First-principles data

orthorhombic MnOF (Pnma) / DFT (LDA) / calculated energy band gap 0.0 eV
rock-salt PbSe(001) surface (Fm-3m), 12.3 Å film / hybrid DFT (HSE06) / calculated energy band gap 1.4 eV; vs observed: bulk PbSe (cubic, Fm-3m): band gap = 0.28 eV (298 K)
As2Se3 (P21/c), sheet, 3 layers / PBE+D3(BJ) / calculated energy band gap 1.0 eV; vs observed: bulk As2Se3 (monoclinic, P21/c): optical gap = 2.0 eV (single crystal, 10 K, direct-transition fit to absorption edge)
hexagonal BN (P-6m2), ultrathin sheet, 3 layers / PBE0@PBE / calculated energy band gap 6.4 eV; vs observed: BN (P-6m2): optical gap = 5.83 eV (film, 1 layer, UV-vis absorption)
cubic SrCaOsH6(110) surface (F-43m), 5.2 Å film / HSE06@PBE / calculated energy band gap 3.2 eV
orthorhombic Ru2Pt(001) surface (Immm), 12.2 Å film / DFT (PBEsol) / calculated energy band gap 0.0 eV
3R-NbSe2, ultrathin sheet, 3 layers / PBE+D3(BJ) / calculated energy band gap 0.0 eV; vs observed: bulk NbSe2 (P63/mmc): band gap = 0 eV (a metal, no gap)
orthorhombic ordered Ge0.5Si0.5O2(100) surface (Cmmm), 12.1 Å film / HSE06@PBE / calculated energy band gap 4.8 eV
H-LaBO3 (P21/m) / HSE06@PBE / calculated energy band gap 7.1 eV
trigonal GaAlNAs(11-20) surface (P3m1), 5.3 Å film / DFT (PBEsol) / calculated energy band gap 0.8 eV
aragonite-type PbCO3(010) surface, 7.9 Å film / HSE06@PBE / calculated energy band gap 5.3 eV; vs observed: bulk PbCO3 (Pnma): band gap = 4.4 eV
hexagonal Li2MgPb(0001) surface (P6_3/mmc), 17.3 Å film / DFT (PBEsol) / calculated energy band gap 0.0 eV
hexagonal TiPdGe(10-10) surface (P-62m), 13.2 Å film / DFT (PBE) / calculated energy band gap 0.0 eV
zinc-blende AlSb / HSE06@PBE / calculated energy band gap 1.8 eV; vs observed: band gap = 1.6 eV (zincblende, 0 K)
cubic MgO (F-43m) / r²SCAN+rVV10 / calculated energy band gap 4.4 eV; vs observed: MgO (Fm-3m): band gap = 8.0 eV (probably optical gap)
trigonal Ga2AlPAs2 (P3m1) / PBE+D3(BJ) / calculated energy band gap 0.9 eV
orthorhombic Li4AgCl3Br2 (Immm) / PBE0 / calculated energy band gap 5.2 eV
monoclinic RuCo5(100) surface (C2/m), 12.2 Å film / DFT (r2SCAN) / calculated energy band gap 0.0 eV
rhombohedral C (R-3m), ultrathin sheet, 3 layers / hybrid DFT (HSE06) / calculated energy band gap 0.0 eV; vs observed: C (graphene, P6/mmm): band gap = 0.26 eV (monolayer, film, epitaxial graphene on SiC, substrate-induced gap)
trigonal TiPtSe2Te2 (P3m1), ultrathin sheet, 1 layer / rVV10+SOC / calculated energy band gap 0.0 eV
tetragonal ordered Sn0.5Ge0.5S2 (I-4) / GW (G₀W₀@PBE) / calculated energy band gap 3.2 eV
hcp Pd (P63/mmc), (10-10) surface, 14.4 Å film / DFT (r2SCAN) / calculated energy band gap 0.0 eV; vs observed: bulk Pd (phase not stated): band gap = 0 eV (a metal, no gap)
rhombohedral ordered MgS0.5Se0.5(11-20) surface (R-3m), 3.8 Å film / HSE06@PBE / calculated energy band gap 2.8 eV
monoclinic Hf2Sn2Se3S5 (Cm) / PBE+D3(BJ) / calculated energy band gap 0.8 eV
tetragonal SrCu2Sb2 (P4/nmm) / r²SCAN+SOC / calculated energy band gap 0.0 eV; vs observed: band gap = 0 eV (a metal, no gap)
GeO2 (P63/mmc) / hybrid DFT (HSE06) / calculated energy band gap 4.5 eV; vs observed: GeO2 (rutile, P42/mnm): band gap = 4.68 eV (10 K, optical absorption)
Sr2CuO2Br2 (I4/mmm), (100) surface, 10.0 Å film / DFT (PBE) / calculated energy band gap 0.0 eV
CuAu-ordered InGaP2 (P-4m2) / GW (G₀W₀@PBE) / calculated energy band gap 1.3 eV; vs observed: InGaP2 (phase not stated): band gap = 1.8 eV
monoclinic GaSe (C2/m), ultrathin sheet, 2 layers / HSE06@PBE / calculated energy band gap 2.1 eV; vs observed: GaSe (P-6m2): optical gap = 2.4 eV (film, 2 layers, photoluminescence)
monoclinic Al3NPSb (Cm) / DFT (r2SCAN) / calculated energy band gap 0.0 eV
CdSe, (10-10) film, about 11 Å thick / hybrid DFT (HSE06) / calculated energy band gap 2.1 eV
rhombohedral CdZnAlGa3O8 (R3m) / DFT (PBEsol) / calculated energy band gap 2.3 eV